PET-OMat-S (machine-learned potential) predicts that monoclinic Hf2W2NbN5 [Cm] has a volume of 11 Å³ per atom.
DFT (PBEsol) gives orthorhombic VMoCo2Si2 [Pmn2_1] a volume of 12 Å³ per atom.
PBE+D3(BJ) gives NbSSe [P-3m1] a density of states within about 0.2 eV of the Fermi energy of 0.884 states/eV per atom, a C11 of 163.4 GPa, a C12 of 55.00 GPa, a C13 of 16.24 GPa, a C33 of 58.53 GPa and a C44 of -8.87 GPa.
PBE+D3(BJ) predicts that monoclinic Mo2S3Se [Cm] has a volume of 18 Å³ per atom.
DFT (PBEsol) gives CdZn4O5 [Imm2] (remark: doubtful: the gap is so narrow that the bands may be inverted) an electron band mass of 0.06 mₑ.
PET-OMat-S (machine-learned potential) predicts that monoclinic Co3Ni2Si10 [C2/m] has a volume of 13 Å³ per atom.
PET-OMat-S (machine-learned potential) gives Ag3Cu2NiSn2 [Pm] (remark: without LO-TO splitting) a highest Γ-point phonon frequency of 183 1/cm.
r2SCAN meta-GGA predicts that tetragonal AgTe2Se [I4/mmm] (-4.5% [001] uniaxial strain) has a lattice parameter along the a axis of 5.899 angstrom, a lattice constant c of 5.861 angstrom, a density of 7.198 g cm⁻³, an avg. NN distance rNN of 2.931 angstrom, a smallest first-neighbour distance of tellurium of 2.931 angstrom and a maximum first-shell Te–neighbour separation r_max of 2.950 angstrom.
MS2 gives ZrMoS5 [Pm] (remark: doubtful: it includes the strain energy of another functional's geometry) a ΔHf of -0.6 eV/atom.
MS2 gives a nanosheet of FeVS2Te2 a net magnetic moment μ of 0.1 Bohr magnetons per atom.
DFT (PBE) gives TiVO4 [Cm] (+1% uniaxial strain along [010]) a net magnetic moment μ of 0.2 Bohr magnetons per atom.
HSE06 hybrid DFT predicts that a nanosheet of ScFeCl6 (biaxial in-plane strain ε = +2%) has a calculated energy gap of 3.2 eV.
DFT (PBEsol) predicts that trigonal Ba2TiSbS6 [P-3m1] has a density of states within about 0.2 eV of the Fermi energy of 0.164 states/eV per atom, a C11 of 98.86 GPa, a C12 of 34.83 GPa, a C13 of 14.03 GPa, a C33 of 93.98 GPa and a C44 of -14.86 GPa.
r2SCAN meta-GGA gives L10 AgAu [P4/mmm] (+1% [100] uniaxial strain) a volume of 17 Å³ per atom.
DFT (PBEsol) gives monoclinic W2CoNiSi8 [P2/m] a density of states within about 0.4 eV of the Fermi energy of 0.283 states/eV per atom.
DFT (PBE) predicts that BaCaSn2O6 [P4/mmm] has a calculated energy gap of 1.0 eV.
PET-OMat-S (machine-learned potential) gives BaLa3Sb3S [P-6m2] (remark: without LO-TO splitting) a highest Γ-point phonon frequency of 251 1/cm.
LDA (VWN) predicts that tetragonal NaLaTi2O6 [P4/mmm] (remark: doubtful) has a directionally averaged hole effective mass (harmonic mean) of 1.236 mₑ.
MACE-MPA-0 (machine-learned potential) predicts that tetragonal Al2Cu [P4/mmm] has a volume of 17 Å³ per atom. In experiments on Al2Cu (I4/mcm), the volume is 14.96 Å³/atom (diffraction).
SevenNet-0 (machine-learned potential) gives tetragonal TiIn [P4/mmm] (+1.5% [100] uniaxial strain) a volume of 19 Å³ per atom.
r2SCAN+D3(BJ)-ATM gives orthorhombic CaSrTi2O6 [Amm2] a directionally averaged hole effective mass (harmonic mean) of 1.227 mₑ.
MACE-MPA-0 (machine-learned potential) gives Na2H2PCl [Pm] (remark: doubtful: it includes the strain energy of another functional's geometry) a ΔHf of -0.6 eV/atom.
PBE+D3(BJ) predicts that monoclinic Cd3HgS4 [Pm] has a ΔHf of -0.6 eV/atom.
DFT (PBEsol) gives Sr3Hf2ZrO9 [P4/mmm] (-3% biaxial strain in the (001) plane) a directionally averaged hole effective mass (harmonic mean) of 1.219 mₑ, a ΔE vs. the undeformed cell of 36.04 meV per atom and a mean in-plane stress (negative in compression) of -14.56 GPa.
DFT (PBEsol) predicts that hexagonal TiOsP [P-62m] ((10-10) plane strained biaxially by -1%) has a calculated energy gap of 0.0 eV. When unstrained TiOsP (C22 (Fe2P type), P-62m) is measured, the band gap is 0 eV (a metal, no gap).
r2SCAN meta-GGA predicts that Hf3Si3N8 [C2] has an electron band mass of 0.69 mₑ.
AM05 gives tetragonal Sr2HfZrO6 [P4/mbm] a calculated energy gap of 3.9 eV.
DFT (PBEsol) predicts that trigonal Nb2Mo [P-3m1] (remark: without LO-TO splitting) has a highest Γ-point phonon frequency of 211 1/cm.
PBEsol+D3(BJ) gives monoclinic Cs6ZnSnS6 [Cm] (remark: doubtful: it includes the strain energy of another functional's geometry) a ΔHf of -1.4 eV/atom.
r2SCAN meta-GGA gives cubic NaAu2 [Fd-3m] ((001) plane strained biaxially by -0.5%) a volume of 20 Å³ per atom. When unstrained NaAu2 (Fd-3m) is measured, the volume is 20.16 Å³/atom (diffraction).
DFT-LDA gives ferroelectric LiTaO3 [R3c] (remark: doubtful) an electron band mass of 0.91 mₑ.
PBE+U gives orthorhombic Cr2Fe3O8 [Cmce] a lattice parameter along the a axis of 6.091 angstrom, a cell parameter along the b axis of 11.60 angstrom and a lattice constant c of 8.411 angstrom.